DFT results

## Sr2Zn3Ga4Pb (space group No. 115)
AM05 results
remark: doubtful: it includes the strain energy of another functional's geometry
formation enthalpy: -0.30 eV atom⁻¹

## AlB2-type manganese diboride
DFT (PBEsol) results
remark: not the ground state
bulk modulus B: 285 GPa
lab value: bulk modulus = 169.9 GPa (powder, X-ray diffraction in a diamond anvil cell)